DFT results

Within DFT-PBEsol, InNaS2 (space group R3m) is found to have a bulk modulus of 51 GPa. Within DFT-PBEsol, LiTaIrGa (space group F-43m) is found to have a lowest optical-branch frequency at the BZ center (negative for an imaginary mode) of 170.8 cm⁻¹, a ⟨ε_∞⟩ of 20.06, a mean phonon thermal conductivity κ_ph at a temperature of 300 K of 24.68 W/(m·K), a mean κ_lat of the monoisotopic crystal at T = 300 K of 25.26 W/(m·K), a n_avg (long-wavelength limit, mean over directions) of 4.479 and an optical anisotropy Δn (n_e − n_o) of 0.000. Experimentally, Ta2C (P-3m1) has a volume of 13.77 Å³/atom (293 K, diffraction). α-Ta2C (space group P-3m1) was studied in hybrid DFT (HSE06), where its atomic volume equals 13.7 Å^3/atom. Measurements on BeTe (zincblende, F-43m) find a density of 5.09 g/cm³ (calculated density). BeTe (space group P-3m1) was studied in r2SCAN+D3(BJ), where its density equals 4.839 g/cm^3, its mean nearest-neighbour distance equals 2.450 Å, its a equals 3.943 Å, its length of lattice vector c equals 6.964 Å and its average Te-site bond length (4 nearest neighbors) equals 2.466 Å.